Simulation summary

Calculations on neutral V_Si (site 4 of 6) in Si11C in P-4m2 (48-atom cell) with PBEsol yield an average DOS within approximately ±0.4 eV of the Fermi level of 0.159 states/eV per atom.
With WC, we obtain for a (0 0 1)-oriented surface of Pb2O3 (dilead trioxide) in Pnma (11.7 Å film) (remark: doubtful: the cells may differ in a second way, such as a distortion that only some of them made, so their differences needn't come from the stated change) an IP of 5.0 eV.
Calculations on Pt_V in A15 V3Ir (1 in 24) with r²SCAN+SOC yield an energy of substitution of 0.3 eV.
With HSE06, we obtain for a (1 0 0)-oriented Ta4FeCo surface in I422 (9.0 Å film) (remark: doubtful: the k-mesh, or the interpolation on it, may be too coarse) an average DOS within approximately ±0.2 eV of the Fermi level of 0.646 states/eV per atom.
Calculations on the (11-20) surface of 2H-YCuO2 in P63/mmc (5.3 Å film) with PBEsol yield a γ_surf of 1.1 J/m2.
With PBEsol, we obtain for a slab model of the (110) surface of CaYS2 (about 11 Å thick ({100} on the underlying cubic axes), with Cd for the outermost Ca) an average DOS within approximately ±0.2 eV of the Fermi level of 0.321 states/eV per atom.
With r2SCAN, we obtain for C_N (next to 4 Al) in ScAl3N4 in Amm2 (1 in 32) a theoretical widest DOS gap near the Fermi level EF of 2.022 eV and a theoretical energy gap between occupied and unoccupied states of 0.928 eV.
Calculations on vanadium on the zirconium site in Ba2ZrPdO6 in Fm-3m (1 in 4) with WC (remark: doubtful) yield a cell spin magnetic moment of 0.407 μ_B and a largest atomic spin magnetic moment of 0.091 μ_B.
Calculations on a two-dimensional structure of SnPtS3Se in Cm (2 layers) with r²SCAN+D3(BJ) yield a cleavage energy of 0.4 J/m2.
With PET-OMat-S (machine-learned potential), we obtain for S_B in Mn5B2Ge in Fmmm (1 in 8) an energy of substitution of 1.2 eV.
Calculations on CoPTe in Pca21 with evGW0@PBEsol yield a theoretical bandgap energy of 0.9 eV.
Calculations on Ca substituting for Li in ferroelectric LiTaO3 in R3c (1 in 8) with PBEsol yield a theoretical widest DOS gap near the Fermi level EF of 3.401 eV and a theoretical energy gap between occupied and unoccupied states of 0.000 eV. In experiments on undoped LiTaO3 (R3c), the band gap is 4.64 eV (optical absorption edge).